DFT results

SnB4O7 (Pmn21), (110) surface, ending in O over Sn, from the bulk band edges by HSE → electron affinity (EA) 2.11 eV
MnNb3O6 (C2/m) by r²SCAN → volume per atom 11.8 Å3/atom; vs experimental value: MnNb3O6 (Immm): volume = 11.77 Å³/atom (298 K, diffraction)